Simulation summary

Ni12Pt2Si7 (space group P-6) by DFT-HSE06 => computed energy gap 0.00 eV
Hg2CrF8 (space group C2/m) by DFT-HSE06 => computed energy gap 2.68 eV
Cs2Na2P2S6 (space group C2/m) by r2SCAN+rVV10 => computed energy gap 2.69 eV
GdI3 (space group C2/m) by DFT-HSE06 => computed energy gap 3.50 eV
Li2BaCd2Ge2 (space group R-3m) by DFT-HSE06 => computed energy gap 0.00 eV
CaFeOSe (space group Cmc2_1) by DFT-r2SCAN => computed energy gap 1.33 eV; vs experiment: band gap 2.11 eV (polar orthorhombic layered polymorph (Cmc21), powder, diffuse reflectance UV-visible spectroscopy)
Sc2IrZn (space group Fm-3m) by DFT-r2SCAN => computed energy gap 0.00 eV
Sr2Pd6AuSb (space group C2/m) by DFT-HSE06 => computed energy gap 0.00 eV